DFT results

crystal & space group & system & method & remark & result & expt. \\
\hline
Ti2Ge & P4/nmm & - & rev-vdW-DF2 & - & N(E) within ~0.2 eV of E$_F$ 0.905 states/eV per atom & - \\
Ge1 W7 & Pm$\bar{3}$ & - & GGA-PBEsol & - & N(E) within ~0.2 eV of E$_F$ 0.516 states/eV per atom; Voigt–Reuss–Hill shear modulus 121.1 GPa; Hill Young's modulus E$_H$ 319.7 GPa; elastic modulus C$_{11}$ 578.9 GPa; elastic modulus C$_{12}$ 155.3 GPa; elastic modulus C$_{44}$ 81.77 GPa & - \\
half-Heusler LiInGe & - & - & r2SCAN+D3(BJ) & doubtful: the gap is so narrow that the bands may be crossed or inverted & calculated direct band gap 0.039 eV & - \\
Co1 Cu2 Ni1 & C2/m & - & EAM (force field) & - & mean atomic volume 11.4 Å³/atom & - \\
S2 Se4 Zr3 & P$\bar{3}$m1 & - & r2SCAN+rVV10 & - & ΔE$_f$ -1.67 eV/atom & - \\
Cd1 Mg2 S1 Te4 Zn2 & Cm & - & GGA-PBEsol & - & longitudinal sound velocity v$_l$ (polycrystalline) 3.772 km/s; transverse acoustic velocity v$_T$ in polycrystalline form 1.879 km/s; Debye temperature from elastic constants 204.1 K & - \\
O2 S1 Sc2 & P$\bar{3}$m1 & -4.5% [0001] uniaxial strain & QSGW & - & calculated direct band gap 4.905 eV & - \\
Cu2 S3 Si1 & Imm2 & - & LDA & - & ΔE$_f$ -0.57 eV/atom & - \\
As2 Ca2 Sr1 & P$\bar{3}$m1 & - & r²SCAN & without LO-TO splitting & top zone-centre optical mode 219 cm^-1 & - \\
Au2 Cs3 P2 Rb1 & Pm & - & rev-vdW-DF2 & - & electron effective mass 0.39 m0 & - \\
Cl2 Fr1 K2 O1 Rb1 & I4mm & - & PET-MAD-S 1.6 (machine-learned potential) & without LO-TO splitting & top zone-centre optical mode 273 cm^-1 & - \\
C4 Hf3 Mg1 & Pm$\bar{3}$m & - & HSE06 & - & calculated band gap 0.00 eV & - \\
Ca1 O6 Sc2 Sn1 & R3 & - & GGA-PBEsol & - & electron effective mass 0.57 m0 & - \\
Mo2SiGe3 & C2 & - & GGA-PBEsol & - & B$_0$ 183 GPa & - \\
Cd3 Se1 Te4 Zn2 & R3m & - & r²SCAN & - & electron effective mass 0.10 m0 & - \\
Cd1 Pb4 S3 Se2 & I4mm & - & GGA-PBEsol & - & wavenumber of the lowest-lying optical phonon at the Brillouin zone centre (negative if imaginary) 10.82 cm^-1 & - \\
SiGe4C & P3m1 & at 6 GPa & GGA-PBEsol & - & wavenumber of the lowest-lying optical phonon at the Brillouin zone centre (negative if imaginary) 55.04 cm^-1 & - \\
Hf3 O1 Ta1 & Pm$\bar{3}$m & - & r²SCAN & - & ΔE$_f$ -1.08 eV/atom & - \\
Hf1 Pt1 Zn2 & F$\bar{4}$3m & - & MACE-MPA-0 (machine-learned potential) & - & mean atomic volume 16.3 Å³/atom & - \\
Mg3Au2Ag3 & P-62m & - & SevenNet-0 (machine-learned potential) & - & wavenumber of the lowest-lying optical phonon at the Brillouin zone centre (negative if imaginary) 46.45 cm^-1 & - \\
ordered Sn$_{0.5}$Ge$_{3.5}$C & I$\bar{4}$m2 & - & GGA-PBEsol & - & mean atomic volume 19.0 Å³/atom & - \\
Al1 Ca1 Co3 Zn1 & P2/m & - & GGA-PBEsol & - & ΔE$_f$ -0.13 eV/atom & - \\
N1 S1 Y2 & R3m & - & r²SCAN & - & density ρ 5.183 g cm⁻³; avg. NN distance r$_{NN}$ 2.534 Å; length of lattice vector a 3.594 Å; cell length c 19.24 Å; average Y-site bond length (3 nearest neighbors) 2.458 Å & - \\
B1 Cs1 H4 & F$\bar{4}$3m & - & LDA & - & ε$_s$ 4.7 & - \\
C1 In2 S1 & I$\bar{4}$2d & - & HSE06 & - & calculated band gap 1.47 eV & - \\
Cl1 F2 Na1 & C2/m & - & HSE06 & - & calculated direct band gap 4.534 eV & - \\
Mg1 N2 Sn1 & Cm & in the unit cell of MgGeN$_2$ & LDA & - & calculated band gap 1.01 eV & unstrained Mg1 N2 Sn1 (alloy, Fm-3m): band gap 2.3 eV \\
ordered Sc$_{0.5}$Al$_{0.5}$N & I4$_1$/amd & biaxially strained by -3% in the (110) plane & HSE06 & - & calculated direct band gap 1.830 eV; E(ε) − E(0) 34.63 meV/atom; half-trace of the in-plane stress tensor (compression negative) -19.23 GPa & - \\
Mn3 Ru1 Si4 Y2 & C222 & - & MACE-MPA-0 (machine-learned potential) & - & Voigt–Reuss–Hill shear modulus 64.93 GPa; Hill Young's modulus E$_H$ 163.8 GPa; frequency of the highest optical mode at Γ in the computed cell 373.5 cm^-1; mixing enthalpy with respect to I4/mmm YMn$_2$Si$_2$ and I4/mmm YRu$_2$Si$_2$ 7.119 meV/atom; Voigt-Reuss-Hill Poisson ratio ν$_{VRH}$ 0.262; longitudinal sound velocity v$_l$ (polycrystalline) 5.936 km/s & - \\
As4 Bi1 Ga5 & Imm2 & - & GFN1-xTB (tight binding) & - & mean atomic volume 26.5 Å³/atom & - \\
Ag2 Ca1 Cl6 Sr1 & R3 & - & MACE-MPA-0 (machine-learned potential) & - & elastic modulus C$_{44}$ 6.22 GPa; Voigt-Reuss-Hill Poisson ratio ν$_{VRH}$ 0.398; longitudinal sound velocity v$_l$ (polycrystalline) 3.484 km/s; transverse acoustic velocity v$_T$ in polycrystalline form 1.435 km/s; Debye temperature from elastic constants 159.3 K & - \\
Ag1 Cd1 Ge1 Na1 Se4 & I$\bar{4}$ & +1% [100] uniaxial strain & r²SCAN & - & wavenumber of the lowest-lying optical phonon at the Brillouin zone centre (negative if imaginary) 28.70 cm^-1 & - \\